{"formula": "BaAlGeH", "sg": "P3m1", "case": "+2% biaxial strain in the (0001) plane", "xc": "DFT-PBE", "hole mass (harmonic mean over directions) [m_e]": 0.526}
{"formula": "2H-AgGaO2", "sg": "P63/mmc", "xc": "DFT (LDA)", "remark": "doubtful", "hole mass (harmonic mean over directions) [m_e]": 1.503}
{"formula": "carbon", "sg": "No. 227", "case": "+2% (001) biaxial strain, out-of-plane dimension fixed", "xc": "DFT-PBEsol", "hole mass (harmonic mean over directions) [m_e]": 0.334, "mean in-plane stress, positive in tension [GPa]": 22.33, "measured": "unstrained C (diamond, Fd-3m): hole mass = 0.75 m_e (300 K, density-of-states)"}
{"formula": "CaMg2Bi2", "sg": "No. 164", "xc": "DFT-PBEsol", "hole mass (harmonic mean over directions) [m_e]": 0.093, "shear modulus (Hill average) [GPa]": 24.02, "Young's modulus (Hill average) [GPa]": 59.59, "elastic constant C11 [GPa]": 72.64, "elastic constant C12 [GPa]": 26.23, "measured": "hole mass = 0.46 m_e (single crystal, density-of-states mass from room-temperature Seebeck and Hall data)"}
{"formula": "HfSiC2", "sg": "No. 156", "case": "uniaxial strain ε = -2.4% along [1-100]", "xc": "DFT-r2SCAN", "hole mass (harmonic mean over directions) [m_e]": 0.605}
{"formula": "GaAlP2", "sg": "No. 115", "xc": "GLLB-SC", "hole mass (harmonic mean over directions) [m_e]": 0.318}
{"formula": "CaAlSiH", "sg": "No. 156", "case": "-3% (0001) biaxial strain", "xc": "revPBE+D3(BJ)", "hole mass (harmonic mean over directions) [m_e]": 0.293, "energy relative to the unstrained cell [meV/atom]": 19.25, "mean in-plane stress, positive in tension [GPa]": -6.567}
{"formula": "cristobalite-type boron arsenate", "case": "external pressure of 3 GPa", "xc": "MS2", "remark": "doubtful", "hole mass (harmonic mean over directions) [m_e]": 2.349}
{"formula": "rubidium azide", "sg": "No. 123", "case": "external pressure of 8 GPa", "xc": "DFT-r2SCAN", "remark": "doubtful", "hole mass (harmonic mean over directions) [m_e]": 1.664}
{"formula": "Na2HgO2", "sg": "No. 139", "case": "-4.5% (001) biaxial strain", "xc": "PBE+D3", "remark": "doubtful", "hole mass (harmonic mean over directions) [m_e]": 1.844}
{"formula": "cadmium diarsenide", "sg": "No. 98", "case": "external pressure of 1.5 GPa", "xc": "DFT-PBEsol", "remark": "doubtful: the gap is so narrow that the bands may be inverted", "hole mass (harmonic mean over directions) [m_e]": 0.162, "measured": "CdAs2 (tetragonal, I4122) at ambient pressure: hole mass = 0.346 m_e (single crystal, transverse, cyclotron resonance)"}
{"formula": "zinc-blende cadmium telluride", "sg": "No. 216", "case": "+3.6% (001) biaxial strain, out-of-plane dimension fixed", "xc": "DFT-PBE", "hole mass (harmonic mean over directions) [m_e]": 0.089, "energy relative to the unstrained cell [meV/atom]": 20.41, "mean in-plane stress, positive in tension [GPa]": 2.309, "measured": "unstrained CdTe (zincblende, F-43m): hole mass = 0.66 m_e (77 K)"}